{"formula": "MgCo6Si4Ge2", "sg": "P3m1", "case": "+1% biaxial strain in the (0001) plane", "xc": "SevenNet-l3i5 (machine-learned potential)", "volume per atom [Å^3/atom]": 12.6}
{"formula": "SnMgLi", "sg": "P63/mmc, no. 194", "xc": "MACE-MPA-0 (machine-learned potential)", "volume per atom [Å^3/atom]": 22.1}
{"formula": "L12 FePt3", "sg": "Pm-3m", "xc": "PET-OMat-S (machine-learned potential)", "remark": "not the ground state", "volume per atom [Å^3/atom]": 14.9, "experimental value": "volume 14.42 Å³/atom (diffraction)"}
{"formula": "27R-SiC", "sg": "R3m", "case": "-2.4% biaxial strain in the (0001) plane", "xc": "GGA-PBEsol", "volume per atom [Å^3/atom]": 9.9, "experimental value": "unstrained SiC (27-layer polytype, R3m): volume 10.34 Å³/atom (diffraction)"}
{"formula": "rhombohedral TaBiBa2O6", "case": "(0001) biaxial strain, ε = -1%", "xc": "MACE-MPA-0 (machine-learned potential)", "volume per atom [Å^3/atom]": 16.2}
{"formula": "TiO2", "sg": "P42/nmc, no. 137", "xc": "r²SCAN", "volume per atom [Å^3/atom]": 9.8, "experimental value": "TiO2 (P42/mnm): volume 10.41 Å³/atom (diffraction)"}
{"formula": "B2NP", "sg": "P-6m2, no. 187", "xc": "PBE+D3", "volume per atom [Å^3/atom]": 12.6}
{"formula": "Ag2Se", "sg": "Pn-3m, no. 224", "case": "P = 1 GPa", "xc": "LDA", "volume per atom [Å^3/atom]": 27.5, "experimental value": "Ag2Se (P212121) at ambient pressure: volume 19.80 Å³/atom (diffraction)"}
{"formula": "Al2SiO5", "sg": "Pnnm", "case": "+3% uniaxial strain along [001]", "xc": "GGA-PBEsol", "volume per atom [Å^3/atom]": 10.9, "experimental value": "unstrained Al2SiO5 (Pnnm): volume 10.69 Å³/atom (diffraction)"}
{"formula": "ordered Cd0.5Zn0.5S", "sg": "P3m1, no. 156", "case": "(0001) biaxial strain, ε = +3%", "xc": "Stillinger-Weber (force field)", "volume per atom [Å^3/atom]": 23.0}
{"formula": "Ta2O5", "sg": "I4/mmm, no. 139", "xc": "SevenNet-0 (machine-learned potential)", "volume per atom [Å^3/atom]": 19.3, "experimental value": "Ta2O5 (Pmmm): volume 12.73 Å³/atom (diffraction)"}
{"formula": "Ni3TaTi2Ge3", "sg": "Amm2, no. 38", "xc": "PET-OMat-S (machine-learned potential)", "volume per atom [Å^3/atom]": 14.1}
{"formula": "GeC", "sg": "R-3m", "xc": "GFN1-xTB (tight binding)", "volume per atom [Å^3/atom]": 12.9}
{"formula": "GaAlSb2", "sg": "F-43m", "xc": "PET-OMat-S (machine-learned potential)", "volume per atom [Å^3/atom]": 30.1}
{"formula": "ordered Sn0.25Si0.25Ge0.5", "sg": "P-4m2, no. 115", "xc": "r²SCAN", "volume per atom [Å^3/atom]": 24.8}
{"formula": "Ta2SnMgO8", "sg": "Amm2, no. 38", "xc": "GGA-PBE", "volume per atom [Å^3/atom]": 14.1}
{"formula": "ordered InP0.25As0.5Sb0.25", "sg": "R3m, no. 160", "case": "(0001) biaxial strain, ε = +3%", "xc": "SevenNet-l3i5 (machine-learned potential)", "volume per atom [Å^3/atom]": 31.7}
{"formula": "4H-ZnS", "sg": "P63mc, no. 186", "case": "initial space group P63mc", "xc": "SevenNet-0 (machine-learned potential)", "volume per atom [Å^3/atom]": 20.3, "experimental value": "volume 19.81 Å³/atom (4-layer polytype, diffraction)"}
{"formula": "Sn3NbS6Se2", "sg": "Cm, no. 8", "xc": "GGA-PBEsol", "volume per atom [Å^3/atom]": 23.6}
{"formula": "GaAl3Sb2As2", "sg": "Pm", "xc": "r²SCAN", "volume per atom [Å^3/atom]": 26.0}
{"formula": "GeSb2Se2Te2", "sg": "R-3m, no. 166", "case": "P = 4 GPa", "xc": "GGA-PBEsol", "volume per atom [Å^3/atom]": 24.5}
{"formula": "SnWO5", "sg": "Pmn21", "case": "+2.4% uniaxial strain along [001]", "xc": "PET-OMAD-S (machine-learned potential)", "volume per atom [Å^3/atom]": 14.2}
{"formula": "Co9PtNi2", "sg": "P4/mmm", "xc": "EAM (force field)", "volume per atom [Å^3/atom]": 11.3}
{"formula": "Sn5Ge2Si5", "sg": "P3m1, no. 156", "xc": "LDA", "volume per atom [Å^3/atom]": 25.4}
{"formula": "Ni2Co3Si10", "sg": "C2/m, no. 12", "xc": "MACE-MPA-0 (machine-learned potential)", "volume per atom [Å^3/atom]": 13.1}
{"formula": "GaAl4Sb5", "sg": "Imm2", "xc": "LDA", "volume per atom [Å^3/atom]": 28.6}
{"formula": "CdPO3", "sg": "R3, no. 146", "case": "uniaxial strain ∥ [0001]: +1.2%", "xc": "GGA-PBEsol", "volume per atom [Å^3/atom]": 16.7}
{"formula": "MoW2Si6", "sg": "C222, no. 21", "case": "uniaxial strain ∥ [100]: +0.75%", "xc": "GGA-PBEsol", "volume per atom [Å^3/atom]": 13.4}
{"formula": "SrAs2O6", "sg": "P-31m, no. 162", "case": "P = 8 GPa", "xc": "LDA", "volume per atom [Å^3/atom]": 11.5}
{"formula": "Sn2PtFeLa", "sg": "I-4m2, no. 119", "xc": "GGA-PBE", "volume per atom [Å^3/atom]": 22.9}
{"formula": "V3Ti2HfN6", "sg": "C2/m, no. 12", "case": "uniaxial strain ∥ [001]: +1%", "xc": "GFN1-xTB (tight binding)", "remark": "doubtful: it relaxed to a cell whose proportions differ from the given one's by over 8%", "volume per atom [Å^3/atom]": 8.5}
{"formula": "Ni2Pt3CoFe2", "sg": "Pmm2, no. 25", "case": "(001) biaxial strain, ε = +0.5%", "xc": "MACE-MPA-0 (machine-learned potential)", "volume per atom [Å^3/atom]": 13.3}